Simulation summary

tetragonal CaSnTe2 in P4/nmm, no. 129
functional: HSE06 hybrid DFT
computed E_gap: 0.71 eV

orthorhombic Zr3In in Cmcm, no. 63
functional: r2SCAN meta-GGA
volume: 23.4 Å³/atom
measured: Zr3In (Pm-3m): volume = 22.18 Å³/atom (diffraction)

orthorhombic TiW2N5 in Cmcm, no. 63
functional: r2SCAN meta-GGA
formation enthalpy: -0.74 eV/atom

tetragonal LiBaN in P4_2/mmc, no. 131
functional: r2SCAN meta-GGA
mass density: 4.25 g/cm^3
cohesive energy of the solid: 3.29 eV/atom